Calculated properties

Compound  Space group  Case  Functional  Remark  Result  experimental value
MgZnO2  P63mc  at 9 GPa  vdW-DF-C09  -  computed minimum direct band gap 1.937 eV  MgZnO2 (alloy, P63mc): band gap 4.5 eV (film)
rhombohedral ZnSrO2  R-3m  (10-10) plane strained biaxially by -2%  PBEsol  -  wavenumber of the lowest-lying optical phonon at the Brillouin zone centre (negative if imaginary) 117.7 cm-1; average high-frequency dielectric constant 3.468; long-wavelength refractive index n_∞ averaged over polarisation directions 1.862  -
cubic FeMn3  Pm-3m  -  r²SCAN  -  near-Fermi-level density of states (DOS, window half-width ≈ 0.4 eV) 1.406 states/eV per atom; modulus of rigidity (Hill average) 150.8 GPa; VRH Young's modulus 389.6 GPa; Poisson's ratio (Hill) 0.291; longitudinal acoustic velocity (polycrystalline average) 7.594 km/s; transverse acoustic velocity v_T in polycrystalline form 4.120 km/s  -
LaCuSe2  Pmma  -  HSE06  -  average volume per atom 27 Å³/atom  LaCuSe2 (P21/c): volume 23.06 Å³/atom (diffraction)
orthorhombic Ni5Co  Cmmm  in the CoCu5 lattice  r²SCAN  -  near-Fermi-level density of states (DOS, window half-width ≈ 0.2 eV) 1.104 states/eV per atom; spin polarization near the Fermi level -73.10 %; maximum site-projected spin moment 2.128 μ_B  -
tetragonal HgBr  I4/mmm  -  PET-OMAD-S+D3(BJ) (machine-learned potential)  -  average volume per atom 28 Å³/atom  volume 30.00 Å³/atom (diffraction)
cubic SnIrZrLi  F-43m  -  HSE06  doubtful  effective mass of electrons 5.49 m₀  -
cubic AlW  Fd-3m  -  r2SCAN+D3(BJ)-ATM  -  near-Fermi-level density of states (DOS, window half-width ≈ 0.4 eV) 0.293 states/eV per atom; orientationally averaged unscreened plasma frequency 2.937 eV; product of resistivity and electron mean free path, averaged over directions 33.65 10⁻¹⁶ Ω m²; relative total energy (P4/nmm phase taken as zero) 48.22 meV per atom  -